{"compound": "KTiF5", "space_group": "#15", "method": "r2SCAN", "volume [Å³ per atom]": 17.7}
{"compound": "YC2", "space_group": "#63", "method": "r2SCAN", "volume [Å³ per atom]": 12.2, "experimental value": "YC2 (I4/mmm): volume 13.95 Å³/atom (diffraction)"}
{"compound": "K4AuBO3", "space_group": "#187", "method": "r2SCAN+rVV10", "volume [Å³ per atom]": 20.6}
{"compound": "TiSeS", "space_group": "#164", "method": "r2SCAN+rVV10", "volume [Å³ per atom]": 20.7}
{"compound": "La2BeO4", "space_group": "Pnma", "method": "r2SCAN", "volume [Å³ per atom]": 15.0}
{"compound": "AgCdTeI", "space_group": "Cc", "method": "r2SCAN+rVV10", "volume [Å³ per atom]": 34.8}
{"compound": "cubic MgZrF6", "method": "r2SCAN", "volume [Å³ per atom]": 15.9}
{"compound": "Hf3CS2", "space_group": "#166", "method": "r2SCAN", "volume [Å³ per atom]": 15.6}
{"compound": "Na2LiF3", "space_group": "#15", "method": "PBEsol", "volume [Å³ per atom]": 11.1}
{"compound": "CsAg2AuS2", "space_group": "#12", "method": "r2SCAN+rVV10", "volume [Å³ per atom]": 28.3}
{"compound": "Pd2CuGa", "space_group": "#63", "method": "r2SCAN", "volume [Å³ per atom]": 13.7}
{"compound": "CsSnVO4", "space_group": "P63mc", "method": "r2SCAN+rVV10", "volume [Å³ per atom]": 22.1}
{"compound": "GeCl2", "space_group": "Pnma", "method": "r2SCAN+rVV10", "volume [Å³ per atom]": 28.6}
{"compound": "Ba3SnN", "space_group": "Pnma", "method": "r2SCAN+rVV10", "volume [Å³ per atom]": 33.4}
{"compound": "LuNiCd4", "space_group": "#63", "method": "r2SCAN", "volume [Å³ per atom]": 20.4}
{"compound": "Ta3VBC3", "space_group": "Cmcm", "method": "PBEsol", "volume [Å³ per atom]": 10.5}